Calculated properties

BaZnAlGa2 (Imm2, no. 44) by r²SCAN+SOC => formation energy -0.41 eV per atom
LiBa2CuP2 (P-6m2, no. 187) by LDA => calculated band gap 0.34 eV
Al4GaP3As2 (Cm, no. 8) by PET-MAD-S 1.6 (machine-learned potential) => elastic Debye temperature 438.7 K
CaYB2S6 (R-3, no. 148) by BLYP => calculated band gap 0.00 eV
Rh7Sn (Fm-3m) by vdW-DF-cx => density of states within about 0.2 eV of the Fermi level 1.028 states/eV per atom
Pd3RhNi (Cm) by MACE-MPA-0 (machine-learned potential) => volume 14.4 Å³ per atom
InIrLi2 (I4/mmm, no. 139) by SG4 (remark: doubtful) => density of states within about 0.2 eV of the Fermi level 0.365 states/eV per atom, mean Fermi velocity 7.255 10⁵ m/s
Bi4Sc4Se8TeS3 (Pm), on the lattice of Bi4As4Se8TeS3 by HSE06+D3(BJ) => calculated band gap 1.29 eV
FeAu4PdSb (P4/mmm, no. 123) by optPBE-vdW (remark: not the ground state; doubtful: it includes the strain energy of another functional's geometry) => formation energy 0.07 eV per atom
La2Ga2ZnCd (P-3m1, no. 164) by MACE-MPA-0 (machine-learned potential) => shear modulus (Hill average) 34.15 GPa, Young's modulus (Hill average) 83.34 GPa, elastic constant C11 130.9 GPa, elastic constant C12 33.92 GPa, elastic constant C13 36.79 GPa, elastic constant C33 42.10 GPa
VSn2PtSe8 (P3m1, no. 156), uniaxial [0001] strain of +1.6% by HSEsol => calculated band gap 0.00 eV
In4N3P (Pm, no. 6) by MS0 => volume 18.0 Å³ per atom
B1-MoN (Fm-3m) by MS1 => volume 10.1 Å³ per atom; vs expt.: MoN (P63mc): volume = 10.01 Å³/atom (diffraction)
B19 VPt by LDA => formation energy -0.59 eV per atom
Bi3As5Te6 (Pm, no. 6), +2% (001) biaxial strain by PBEsol => energy relative to the unstrained cell 5.573 meV/atom, mean in-plane stress, positive in tension 1.569 GPa
Sc2Co3In (P6_3/mmc, no. 194) by r2SCAN => formation energy -0.29 eV per atom
Rb3NaAu2Bi2 (Pm, no. 6) by PBEsol => formation energy -0.35 eV per atom
AgZn2GaS4 (Aem2, no. 39) by PBEsol+D3(BJ) (remark: doubtful: it includes the strain energy of another functional's geometry) => energy relative to the I-42m order 20.80 meV/atom
SbAs3Se6 (P2_1/m, no. 11), [100] axis strained by +1.6%, remaining dimensions unchanged by HSE06+D3 => mean distance to the nearest neighbour 2.494 Å, shortest distance from Sb to its first shell of neighbours 2.644 Å, longest distance from Sb to its first shell of neighbours 2.651 Å
Ge5Se6 (R-3m, no. 166) by rev-vdW-DF2 => density of states within about 0.4 eV of the Fermi level 0.463 states/eV per atom
Fe3Ir2PdNi6 (Pmm2, no. 25), +2.4% (001) biaxial strain by HSE06 => calculated band gap 0.00 eV
Sr3Bi2O4Te2 (R-3m, no. 166) by LDA => hole mass (harmonic mean over directions) 0.209 m_e
Sr2Mn2OSe2F2 (I4/mmm), spins ferromagnetic by PBEsol => formation energy -2.08 eV per atom
FeRuPtAu5 (Pmm2) by SOGGA => formation energy 0.19 eV per atom
MgZrBi (P4/nmm) by PET-OMat-S (machine-learned potential) => lowest optical phonon at the zone centre (negative if imaginary) 57.89 cm⁻¹
Ca2RhZnO6 (C2/m, no. 12), external pressure of 10 GPa by PBEsol+SOC => magnetic moment 0.24 μB per atom
Hf3TiTe8, 2D sheet by rVV10 => work function 4.91 eV
Cu4Al3 (Immm, no. 71) by AM05 => density of states within about 0.2 eV of the Fermi level 0.175 states/eV per atom
Cd3Zn3S2Te4 (Pm, no. 6) by PBEsol => calculated smallest direct gap 0.176 eV
C4H12P10S8 (P-1, no. 2) by r²SCAN+D3(BJ) (remark: doubtful) => mean electronic relative permittivity 6.395, long-wavelength refractive index (mean over directions) 2.529
C4H6N2Te2Ge (Pmmn, no. 59) by rVV10 => lowest optical phonon at the zone centre (negative if imaginary) 17.21 cm⁻¹
Ti7Ni6 (R-3m, no. 166), -0.75% (0001) biaxial strain by PBEsol => density of states within about 0.4 eV of the Fermi level 1.188 states/eV per atom, energy relative to the unstrained cell 1.295 meV/atom, mean in-plane stress, positive in tension -2.337 GPa